HSE06+D3 predicts that C$_6$H$_6$N$_2$O$_2$ (#33) (under an applied pressure of 4 GPa) has a calculated band gap of 3.76 eV.

HSE06 hybrid DFT predicts that rock-salt HgO (Fm-3m) (started as I4/mmm) has a calculated band gap of 0.00 eV. As measured, HgO (Pnma) has a band gap of 1.9 eV (powder).